Calculated properties

DFT-PBEsol gives 1:2 ordered perovskite barium magnesium tantalate an average volume per atom of 13.5 Å^3/atom. Experiment gives it a volume of 13.65 Å³/atom (diffraction).
revTPSS gives BaZrTi2O7 (C2, #5) an average volume per atom of 15.5 Å^3/atom.
DFT-r2SCAN predicts that Mn2Ti3GaS8 (R-3m, #166) (remark: not the ground state; doubtful) has an average volume per atom of 19.3 Å^3/atom.
PET-OMat-S (machine-learned potential) predicts that V2CuAl2Ga (I4/mmm, #139) has an average volume per atom of 14.0 Å^3/atom.
PET-OMat-S (machine-learned potential) predicts that InGeP (P3m1, #156) (+0.75% equibiaxial strain in (0001)) has an average volume per atom of 26.0 Å^3/atom.
PET-OMat-S (machine-learned potential) gives Ir7Fe2 (P-31m, #162) (remark: not the ground state) an average volume per atom of 14.0 Å^3/atom.
PET-OMat-S (machine-learned potential) gives Ba3Au2Zn2P4 (P-3m1) (at 4 GPa) an average volume per atom of 23.5 Å^3/atom.
MACE-MPA-0 (machine-learned potential) gives ThCu2As2 (P-3m1) an average volume per atom of 20.1 Å^3/atom.
rigid-ion Morse (force field) predicts that BaSrCr4O8 (P-31m, #162) (remark: doubtful: it relaxed to a cell whose proportions differ from the given one's by over 8%) has an average volume per atom of 14.8 Å^3/atom.
PET-OMAD-S+D3(BJ) (machine-learned potential) predicts that Zn8SSe2Te5 (Pmm2, #25) has an average volume per atom of 24.5 Å^3/atom.
SevenNet-0 (machine-learned potential) gives Li2NbVS4 (P-6m2, #187) an average volume per atom of 15.3 Å^3/atom.
MACE-MPA-0 (machine-learned potential) gives TaW5Mo (Fmm2, #42) (-4.5% equibiaxial strain in (001)) an average volume per atom of 15.6 Å^3/atom.
DFT-PBEsol predicts that PdPt2NiGe2 (P3m1) (at 3 GPa) has an average volume per atom of 14.4 Å^3/atom.
PET-OMAD-S (machine-learned potential) gives ScIn2Al2Sb5 (R3m, #160) an average volume per atom of 32.3 Å^3/atom.
DFT-PBEsol predicts that W4Cr9 (R-3m, #166) (-0.8% equibiaxial strain in (0001)) has an average volume per atom of 12.6 Å^3/atom.
rev-vdW-DF2 predicts that BaSrSbCl (R3m, #160) has an average volume per atom of 37.7 Å^3/atom.